Calculated properties

## AgAlS2 (P3m1, #156)
DFT-LDA results
calculated smallest direct gap: 1.903 eV
experiment: AgAlS2 (I-42d): band gap 3.19 eV (the energy of the direct band-edge exciton, at 300 K, by thermoreflectance spectroscopy, on a single crystal)

## KTlS2 (I4/mcm, #140)
r2SCAN meta-GGA results
density: 4.834 g/cm³
mean distance to the nearest neighbour: 2.773 Å
lattice constant a: 7.816 Å
lattice constant c: 6.919 Å
mean distance from S to its 2 nearest neighbours: 2.573 Å

## Mg3ZnS4 (P-43m)
DFT-LDA results
mean electronic relative permittivity: 4.637
long-wavelength refractive index (mean over directions): 2.153
birefringence (extraordinary less ordinary index): 0.000

## MgZn3S3Se (Amm2), -2% biaxial strain in the (001) plane
r2SCAN meta-GGA results
remark: without LO-TO splitting
highest zone-center phonon: 363 cm-1

## La3CuSnSe7 (P6_3, #173), (0001) in-plane biaxial strain of +2.4%
DFT (PBEsol) results
energy relative to the unstrained cell: 7.960 meV/atom
mean in-plane stress, positive in tension: 2.063 GPa

## CoIr5 (P4/mmm, #123)
MACE-MPA-0 (machine-learned potential) results
bulk modulus: 360 GPa

## Ge5Si3 (Pm, #6), (001) in-plane biaxial strain of +3.6%
r2SCAN+rVV10 results
volume: 22.8 Å³/atom

## Cr4In (I4/m)
DFT (PBEsol) results
volume: 12.8 Å³/atom

## monoclinic Li2CO3
CAM-B3LYP results
calculated smallest direct gap: 10.71 eV
experiment: optical gap 7.5 eV (roughly, between 7.1 and 7.6 eV by the onset's assumed shape, at 295 K, by reflection electron energy loss spectroscopy)

## C2ClNO (P-1), at 3 GPa
r2SCAN+D3(BJ) results
lowest optical phonon at the zone centre (negative if imaginary): 90.80 cm⁻¹

## Ca3LaFe4C4 (I4mm, #107)
MACE-MPA-0 (machine-learned potential) results
volume: 16.7 Å³/atom

## Sc2SnSe (R-3m, #166)
DFT-LDA results
remark: without LO-TO splitting
highest zone-center phonon: 294 cm-1

## As5P3 (P3m1, #156)
HSE06+D3(BJ) results
formation energy: 0.09 eV/atom

## LiThNSe (R-3m)
PBE0-1/3 results
elastic constant C33: 130.5 GPa
elastic constant C44: 49.94 GPa
Poisson's ratio (Hill average): 0.257
longitudinal speed of sound in a polycrystal: 4.527 km/s
transverse speed of sound in a polycrystal: 2.589 km/s
elastic Debye temperature: 321.7 K

## LaTiNi2 (Amm2, #38)
DFT (PBEsol) results
remark: without LO-TO splitting
highest zone-center phonon: 200 cm-1

## Ta2VMnCo2 (C2/m, #12)
WC results
magnetic moment: 0.23 μB/atom

## monoclinic WO3 (P21/c), -1% uniaxial strain along [100]
r2SCAN meta-GGA results
uniaxial stress, positive in tension: 0.705 GPa

## TiZr2S2Se4 (C2/m, #12), (010) in-plane biaxial strain of +1.5%
GFN1-xTB (tight binding) results
remark: doubtful: it relaxed to a cell whose proportions differ from the given one's by over 8%
volume: 21.6 Å³/atom

## SrMg2InSn (I4mm, #107)
DFT (PBEsol) results
lowest optical phonon at the zone centre (negative if imaginary): 69.55 cm⁻¹
resistivity from phonons at 300 K (in the basal plane): 12.34 μΩ cm
resistivity from phonons at 300 K (along c): 28.91 μΩ cm
electron-phonon coupling constant λ: 0.215
electrons' mean free path at 300 K: 17.03 nm

## BaCaBeSb2 (Cmc2_1, #36)
r2SCAN meta-GGA results
density: 4.737 g/cm³
mean distance to the nearest neighbour: 2.914 Å
lattice constant a: 4.555 Å
lattice constant b: 17.98 Å
lattice constant c: 7.361 Å
mean distance from the Be site to its 4 nearest neighbours: 2.680 Å

## Na4BaAs2 (R-3m, #166)
vdW-DF-cx results
elastic constant C13: 12.37 GPa
elastic constant C33: 43.62 GPa
elastic constant C44: 15.01 GPa
Poisson's ratio (Hill average): 0.234
longitudinal speed of sound in a polycrystal: 3.894 km/s
transverse speed of sound in a polycrystal: 2.294 km/s

## CuNiO2 (Pmmm, #47)
SevenNet-0 (machine-learned potential) results
volume: 9.2 Å³/atom

## Sr4ZnCdBi4 (Cm), +1.2% biaxial strain in the (001) plane
HSE06 hybrid DFT results
calculated smallest direct gap: 0.405 eV

## Ni2In (Fd-3m, #227)
r2SCAN meta-GGA results
remark: without LO-TO splitting
highest zone-center phonon: 329 cm-1